Calculations on Hf9Pd8Sn7 (F-43m, #216) with DFT-r2SCAN yield an E_form of -0.66 eV per atom.
Calculations on a (0001)-oriented surface of Ni12GaTe20Br3 (P-3m1, #164) (spin-restricted) with r²SCAN+rVV10 yield a work function φ of 5.93 eV.
With an optimally tuned hybrid with spin-orbit coupling, we obtain for Li4Cu2SbAsS8 (P-4, #81) a calculated band gap of 2.56 eV.
With DFT-r2SCAN, we obtain for V15OsB16 (P-4m2, #115) a K0 of 295 GPa.
Calculations on Tl2In32Se15S31 (Pm, #6) with DFT-HSE06 yield a calculated band gap of 1.09 eV.
Calculations on FeGaV2O8 (C2/m, #12) with r²SCAN+U yield a shear modulus μ of 60 GPa and a Young's modulus of elasticity of 151 GPa.
Calculations on Hf2TaW3 (P-3m1, #164) with DFT-r2SCAN yield an average volume per atom of 17.8 Å³/atom.
With DFT-r2SCAN, we obtain for Ti29N31 (P-1) a net magnetization of 0.00 Bohr magnetons per atom.
With DFT-HSE06, we obtain for CaScAl3O7 (P21/c) an electron Fermi-surface complexity factor calculated with the HSE06 hybrid functional of 1, a HSE06 conduction-band effective mass in the light-mass direction of 0.47 m_e, a largest principal electron effective mass (HSE06) of 0.60 m_e, a min[E_CB2(k) − E_CB1(k)] for k near the CBM (HSE06) of 1.02 eV, an assured electron Fermi-surface complexity factor Nv*K* at the HSE06 level of 1 and an assured electron density-of-states effective mass (HSE06) of 0.51 m_e.
Calculations on RbScO2 (P6_3/mmc, #194) with DFT-HSE06 yield a calculated direct band gap of 5.59 eV.
Calculations on LiNd3CuHf(SO4)4(TeO3)4 (P1, #1) with r²SCAN+U yield an E_form of -2.12 eV per atom.
With r²SCAN+U+rVV10, we obtain for Ca2Cu(PO4)2 (C2/m) a net magnetization of 0.00 Bohr magnetons per atom.
Calculations on Zr2Al3Si (P6_3/mmc, #194) with DFT-r2SCAN yield a D_calc of 4.77 g/cm³, an E_hull (compound itself excluded from the hull) of 138 meV atom⁻¹, a cohesion energy of 5.01 eV per atom and a N(EF) of 0.43 per eV per atom.
With r²SCAN+rVV10, we obtain for NbO2Br (Pnma, #62) an E_form of -2.37 eV per atom.
With HSE06+D3, we obtain for Ca4Bi2S7 (R-3m, #166) an average volume per atom of 23.1 Å³/atom.
With DFT-r2SCAN, we obtain for a (110)-oriented surface of Zr5Ir3Au7 (Cmcm, #63) a work function φ of 3.77 eV.
Calculations on KC4Bi2Se (P2/m) with r²SCAN+rVV10 yield a shear modulus μ of 32 GPa and a Young's modulus of elasticity of 80 GPa.
Calculations on Hf2O3Te (Pcca, #54) with r²SCAN+rVV10 yield a calculated band gap of 1.31 eV.
Calculations on CuTi36N24 (Pmmm, #47) (spin-restricted) with DFT-r2SCAN yield an E_form of -1.60 eV per atom.
With DFT-r2SCAN, we obtain for a (10-11)-oriented surface of BaAu2Sn (P6_3/mmc, #194) (remark: perhaps lowered by a distortion) a specific surface energy of 0.66 J m⁻².
With DFT-r2SCAN, we obtain for a (001)-oriented surface of Ta2OsHg (P4/nmm, #129) an adsorption energy of intact H2O (r²SCAN) of -0.22 eV.
With r²SCAN+U, we obtain for LiMg4AlV4O10 (P2_1/m, #11) an average volume per atom of 9.4 Å³/atom.
Calculations on a (100)-oriented surface of Zn5TeS4 (I-4, #82) with DFT-r2SCAN yield a specific surface energy of 0.61 J m⁻².
With DFT-r2SCAN, we obtain for DyTaO4 (C2/c) an average volume per atom of 12.2 Å³/atom. In the lab, DyTaO4 (P2/c) shows a volume of 12.36 Å³/atom (diffraction).